First-principles data

diamond cubic Si (space group Fd-3m)
functional: DFT (PBEsol)
remark: without LO-TO splitting
highest-frequency Γ mode without LO–TO splitting: 509 1/cm
measured: highest zone-centre phonon 520 cm⁻¹ (diamond cubic, single crystal, micro-Raman)

Ge5Si2C3 (space group R3m)
functional: PBE+D3(BJ)
N(E) within ~0.2 eV of EF: 0.174 states/eV per atom

rhombohedral La2NP (space group R-3m), -1% (0001) biaxial strain
functional: DFT (PBE)
remark: without LO-TO splitting
highest-frequency Γ mode without LO–TO splitting: 352 1/cm

orthorhombic RuZrS4 (space group Cmmm), at 2.5 GPa
functional: DFT (PBEsol)
unit-cell parameter a: 8.021 Å
cell length b: 8.137 Å
unit-cell parameter c: 3.558 Å
mass per unit volume: 4.585 g/cm^3
average nearest-neighbor distance ⟨dNN⟩: 2.346 Å
average nearest-neighbor distance at the 6-coordinate Zr site: 2.500 Å